Calculated properties

Calculations on Os₃Hf₂P in P6₃/mmc with r2SCAN yield a volume of 16 Å³ per atom.
Experiment gives BiKF6 (P-4c2) a volume of 17.33 Å³/atom (diffraction). With PBE0, we obtain for BiKF₆ in P312 a volume of 21 Å³ per atom.